According to GGA-PBEsol, rhombohedral B₂PSb (#160) has a volume of 14.6 Å³ per atom.
According to GGA-PBEsol, YInAlN3 (P3m1) has a volume of 11.7 Å³ per atom.
At the Stillinger-Weber (force field) level, monoclinic CdHgZn₂Se₂Te₂ (#6) (1:1 superlattice) shows a volume of 28.1 Å³ per atom.
At the SevenNet-l3i5+D3(BJ) (machine-learned potential) level, hexagonal InGaO₃ shows a volume of 11.8 Å³ per atom. Measurements on it find a volume of 11.42 Å³/atom (diffraction).
At the GFN1-xTB (tight binding) level, trigonal WMoSe₂S₂ (#156) (4:4 superlattice) shows a volume of 18.2 Å³ per atom.
At the LDA level, Zn2GeSe2S2 (P-42m) (2 + 2 superlattice) shows a volume of 21.3 Å³ per atom.
According to SevenNet-0 (machine-learned potential), Na2Ag2TeSe (P4/nmm) (2 + 2 superlattice) has a volume of 24.4 Å³ per atom.
At the PET-OMAD-S (machine-learned potential) level, InAlAsBi (Pmm2) shows a volume of 29.8 Å³ per atom.
According to r²SCAN+rVV10, AgAu (P4/mmm) (1 + 1 superlattice) has a volume of 17.2 Å³ per atom.
At the r²SCAN level, Mg3Sb2As4 (P-43m) shows a volume of 28.0 Å³ per atom.
At the PET-OMat-S+D3(BJ) (machine-learned potential) level, tetragonal Ga₂PSb (#115) shows a volume of 24.3 Å³ per atom.
At the GGA-PBEsol level, monoclinic Ag₂Cu₂NiPdSn₂ (#6) (2:2 superlattice) shows a volume of 15.3 Å³ per atom.
At the MACE-MPA-0 (machine-learned potential) level, monoclinic Ru₂GeSi (#4) shows a volume of 13.9 Å³ per atom.
According to SevenNet-l3i5 (machine-learned potential), rhombohedral VTaC₂ (#166) has a volume of 10.2 Å³ per atom.
According to SevenNet-0 (machine-learned potential), Au2AlPbO4 (P-3m1) (1 + 1 superlattice) has a volume of 14.3 Å³ per atom.
According to GGA-PBE, Mo6IrPt (P-4m2) (2 + 2 superlattice) has a volume of 15.6 Å³ per atom.